1. monoclinic InYK₂O₄ (No. 10): SevenNet-0 (machine-learned potential) (remark: without LO-TO splitting) highest-frequency Γ mode without LO–TO splitting 479 cm^-1
2. cubic PbZr₃Ca₄O₁₂ (No. 229): r2SCAN meta-GGA (remark: without LO-TO splitting) highest-frequency Γ mode without LO–TO splitting 851 cm^-1
3. cubic PbSr₃O₄ (No. 221): DFT (PBEsol) (remark: without LO-TO splitting) highest-frequency Γ mode without LO–TO splitting 276 cm^-1
4. monoclinic Zn₄HgSeTe₄ (No. 8), (001) in-plane biaxial strain of +1.5%, no out-of-plane cell relaxation: PET-OMAD-S (machine-learned potential) (remark: without LO-TO splitting) highest-frequency Γ mode without LO–TO splitting 198 cm^-1
5. hexagonal GaPtSc (No. 194): BEEF-vdW (remark: without LO-TO splitting) highest-frequency Γ mode without LO–TO splitting 271 cm^-1
6. cubic Ga₁₂Mn (No. 204): r2SCAN meta-GGA (remark: doubtful; without LO-TO splitting) highest-frequency Γ mode without LO–TO splitting 176 cm^-1
7. hexagonal TiC (titanium monocarbide) (No. 187): r2SCAN meta-GGA (remark: without LO-TO splitting) highest-frequency Γ mode without LO–TO splitting 422 cm^-1
8. rhombohedral ordered Hg₀.₂Zn₀.₈Te (No. 160), -1.5% [11̄00] uniaxial strain: MACE-MPA-0 (machine-learned potential) (remark: without LO-TO splitting) highest-frequency Γ mode without LO–TO splitting 178 cm^-1
9. tetragonal Ga₃BAs₄ (No. 115): r2SCAN meta-GGA (remark: without LO-TO splitting) highest-frequency Γ mode without LO–TO splitting 582 cm^-1
10. orthorhombic MgSiAs₂ (magnesium silicon arsenide) (No. 33): r2SCAN+D3(BJ) (remark: without LO-TO splitting) highest-frequency Γ mode without LO–TO splitting 413 cm^-1
11. Mo3Sb (Pm-3n): PET-OMat-S (machine-learned potential) (remark: without LO-TO splitting) highest-frequency Γ mode without LO–TO splitting 232 cm^-1
12. tetragonal PtNiB₂ (No. 119), at 4.5 gigapascals: r2SCAN meta-GGA (remark: without LO-TO splitting) highest-frequency Γ mode without LO–TO splitting 983 cm^-1
13. rhombohedral Hg₃MgS₂Te₂ (No. 160), +1% equibiaxial strain in (0001): MACE-MPA-0 (machine-learned potential) (remark: without LO-TO splitting) highest-frequency Γ mode without LO–TO splitting 257 cm^-1
14. MoPt (Pmma), -0.8% biaxial strain in the (010) plane: HSE06 hybrid DFT (remark: without LO-TO splitting) highest-frequency Γ mode without LO–TO splitting 237 cm^-1
15. orthorhombic W₂HfC₂ (No. 71), keeping the TiW₂C₂ lattice: DFT (PBEsol) (remark: without LO-TO splitting) highest-frequency Γ mode without LO–TO splitting 768 cm^-1
16. monoclinic RaS₂ (No. 15), +0.8% equibiaxial strain in (001): DFT (PBEsol) (remark: without LO-TO splitting) highest-frequency Γ mode without LO–TO splitting 458 cm^-1
17. monoclinic LaSrO₄ (No. 8), +2.25% equibiaxial strain in (100): HSE06 hybrid DFT (remark: without LO-TO splitting) highest-frequency Γ mode without LO–TO splitting 1210 cm^-1
18. orthorhombic AlGaCuTi (No. 47), keeping the HfCuGaAl lattice: HSE06 hybrid DFT (remark: without LO-TO splitting) highest-frequency Γ mode without LO–TO splitting 302 cm^-1
19. rhombohedral SnLiAs (No. 166), -3% equibiaxial strain in (101̄0): r2SCAN meta-GGA (remark: without LO-TO splitting) highest-frequency Γ mode without LO–TO splitting 361 cm^-1
20. SrCO3 (Imm2): SevenNet-0 (machine-learned potential) (remark: without LO-TO splitting) highest-frequency Γ mode without LO–TO splitting 1378 cm^-1; vs measured: SrCO3 (Pnma): highest zone-centre phonon = 1546 cm⁻¹ (298 K, Raman spectroscopy)
21. tetragonal AlPdCaSi₂ (No. 119), +3.6% equibiaxial strain in (100): SevenNet-l3i5 (machine-learned potential) (remark: without LO-TO splitting) highest-frequency Γ mode without LO–TO splitting 369 cm^-1
22. hexagonal VTa₂C (No. 194): PET-OMat-S (machine-learned potential) (remark: without LO-TO splitting) highest-frequency Γ mode without LO–TO splitting 646 cm^-1
23. orthorhombic AlGa₂Sb₃ (No. 25): DFT (PBEsol) (remark: without LO-TO splitting) highest-frequency Γ mode without LO–TO splitting 321 cm^-1
24. rhombohedral Ti₂Ge₅C₇ (No. 160), -1.2% equibiaxial strain in (0001): r2SCAN meta-GGA (remark: without LO-TO splitting) highest-frequency Γ mode without LO–TO splitting 786 cm^-1